| Compound | Space group | Case | Theory | Remark | Result | experiment |
|---|---|---|---|---|---|---|
| Mg5Hf3 | P4/mmm, tetragonal | Pb at the Mg position (site 3 of 3), 1-in-20 replacement | PET-MAD-S 1.6 (machine-learned potential) | - | substitutional energy -0.24 eV | - |
| BaCdOSe | P6_3mc, hexagonal | Al at the Cd position, 1-in-8 replacement | HSE | - | computed energy gap between occupied and unoccupied states 0.000 eV | - |
| Cu3GaAl2Se6 | C2, monoclinic | P at the Se position (site 4 of 6), 1-in-12 replacement | DFT-LDA | doubtful: it includes the strain energy of another functional's geometry | substitutional energy 0.99 eV | - |
| Pd2Au5Ag2 | C2/m, monoclinic | - | r²SCAN | - | DOS near E_F (about ±0.2 eV) 0.301 states/eV per atom | - |
| La2Ru2Al(100) surface | Immm, orthorhombic | 8.0 Å thin film | r²SCAN+SOC | - | DOS near E_F (about ±0.2 eV) 0.548 states/eV per atom | - |
| ordered PbSnSe1.5Te0.5 | Amm2, orthorhombic | - | r²SCAN | - | computed band gap 0.32 eV | - |
| KCaBiI6 | P312 | - | r²SCAN | - | volume 46.9 Å^3/atom | - |
| davemaoite (CaSiO3) | Pm-3m, cubic | Ba at the Ca position, 1-in-8 replacement | GGA-PBEsol | - | computed max. energy gap near E_F 3.610 eV; computed energy gap between occupied and unoccupied states 3.610 eV | - |
| Ca3ZnAl3Sn2 | P31m, trigonal | Ge at the Sn position, 1-in-12 replacement | DFT-LDA | doubtful: it includes the strain energy of another functional's geometry | substitutional energy -0.12 eV | - |
| Pd14ZnAs | Amm2 | neutral Zn-on-Pd antisite (site 1 of 7), 32-atom cell | HSE | - | DOS near E_F (about ±0.4 eV) 0.642 states/eV per atom | - |
| USiSe | I4/mmm | (100) surface, 5.8 Å film | GGA-PBEsol | - | E_surf 1.52 J m⁻² | - |
| VCrMnSi(110) surface | F-43m, cubic | 4.0 Å thin film | r²SCAN | doubtful | net magnetization 0.93 μ_B/atom | - |
| Hf3MoRu2(110) surface | P4/mmm, tetragonal | 11.4 Å thin film | HISS | - | computed band gap 0.00 eV | - |
| Eu2H3Br(11-20) surface | P-3m1, trigonal | 7.9 Å thin film | GGA-PBEsol | - | ionization potential 2.06 eV | - |
| La3RhNi2Sn3 | P-62m | (10-10) surface, 19.2 Å film | r²SCAN | - | mean distance to the closest neighbouring atom 2.827 Å; vertical distance between the film's topmost and bottommost nuclei 17.92 Å; smallest interatomic separation 2.631 Å | - |
| MgNi4P2(11-20) surface | R-3m, rhombohedral | 9.4 Å thin film | r²SCAN | - | E_surf 1.53 J m⁻² | - |
| Y2PtTe | - | (11-20) film, about 10 Å thick (on the ordered crystal's own axes), with Sn for the outermost Pt | GGA-PBEsol | - | WF 3.81 eV | - |
| La2GaAl2Ge | P-6m2, hexagonal | - | r²SCAN | - | ΔE_f -0.75 eV atom⁻¹ | - |
| Y5Sc4In4 | P-1, triclinic | Ti at the Sc position, 1-in-8 replacement | PET-OMAD-S (machine-learned potential) | - | substitutional energy 0.52 eV | - |
| MgLaPtGe2 | I-4m2, tetragonal | neutral vacant La site, 25-atom host supercell | HSEsol | - | DOS near E_F (about ±0.4 eV) 0.247 states/eV per atom | - |
| LuScC3N6 | R3, rhombohedral | - | GGA-PBEsol | - | ΔE_f -0.79 eV atom⁻¹ | - |
| La3HfSb5 | P6_3/mcm, hexagonal | Y at the La position, 1-in-12 replacement | r²SCAN | - | DOS near E_F (about ±0.4 eV) 0.284 states/eV per atom | - |
| Ta2MoS5Se | - | 2D sheet | GAM | doubtful | WF 5.72 eV | - |
| MgY2Se3 | I4/mmm, tetragonal | - | HSE | - | computed band gap 0.00 eV | - |
| Y5SiSe5 | C2/m | (100) surface, 18.2 Å film | DFT-LDA | - | DOS near E_F (about ±0.2 eV) 0.309 states/eV per atom | - |
| La3NiSi3 | Imm2 | (010) surface, 6.5 Å film | EV93 | - | WF 3.24 eV | - |
| WNbS4 | P-6m2, hexagonal | Re at the Nb position, 1-in-4 replacement | r²SCAN+D3(BJ) | - | substitutional energy 0.62 eV | - |
| NbTi2Te6 | C2/m, monoclinic | 2D sheet, 1 layer thick | rev-vdW-DF2 | - | WF 4.87 eV | - |
| NiAgCu2 | P4/mmm, tetragonal | - | GGA-PBEsol | - | DOS near E_F (about ±0.4 eV) 0.705 states/eV per atom | - |
| BaH4O2I2 | C2/c, monoclinic | S at the I position, 1-in-8 replacement | DD-r²SCANH | doubtful: the result may have an error that comes from the set-up or the analysis | largest local magnetic moment (spin contribution) 0.587 Bohr magnetons | - |
| ScIr2Ga7 | Fmmm, orthorhombic | Hg at the Ga position (4-fold site), 1-in-21 replacement | SevenNet-l3i5 (machine-learned potential) | - | substitutional energy 0.83 eV | - |
| L12 AuCu3 | Pm-3m, cubic | - | r²SCAN | - | ΔE_f -0.05 eV atom⁻¹ | formation enthalpy = -29 kJ/mol (320 K) |